Simulation summary

EAM (force field) run on B2 FeCo finished: V/N = 11.4 Å^3/atom; vs measured: volume 11.66 Å³/atom (diffraction)
DFT (PBEsol) run on Hf4Fe3Rh (P4/mmm) finished: elastic constant C33 = 280.8 GPa, elastic constant C44 = 63.58 GPa, largest local spin magnetic moment μ_spin = 0.552 Bohr magnetons, VRH Poisson's ratio = 0.337, longitudinal sound speed in the polycrystalline material = 4.560 km/s, isotropic aggregate VS = 2.263 km/s
r2SCAN meta-GGA run on Ti2TaNbCu2Al10 (I4/mmm) finished: K0 = 121 GPa
DFT (PBEsol) run on Mn4FeIr3 (I4/mmm) finished: density = 13.81 g/cm3, average nearest-neighbor distance ⟨dNN⟩ = 2.536 angstrom, unit-cell parameter a = 4.149 angstrom, c = 11.91 angstrom, average distance from the Mn site to its 14 nearest neighbors = 2.723 angstrom
DFT (PBEsol) run on PtNi7 (P-6m2), uniaxial strain ∥ [11-20]: +1.5% finished: N(E) within ~0.2 eV of EF = 1.911 states/eV per atom, spin polarization near the Fermi level = -79.81 %, largest local spin magnetic moment μ_spin = 0.719 Bohr magnetons, strain energy per atom = 2.044 meV atom⁻¹, uniaxial stress σ (positive in tension) = 3.583 GPa
r2SCAN meta-GGA run on Fe13Ga3 (Amm2), at 5 GPa finished: N(E) within ~0.4 eV of EF = 0.510 states/eV per atom, spin polarization near the Fermi level = -35.04 %, largest local spin magnetic moment μ_spin = 2.699 Bohr magnetons
rVV10 run on chlorine (Pbca), 4 GPa (remark: doubtful: it relaxed to a cell whose proportions differ from the given one's by over 8%) finished: conduction-band effective mass = 0.92 mₑ
DFT (PBEsol) run on FeO2Cl (C2/m) (remark: doubtful) finished: heat of formation = -0.66 eV atom⁻¹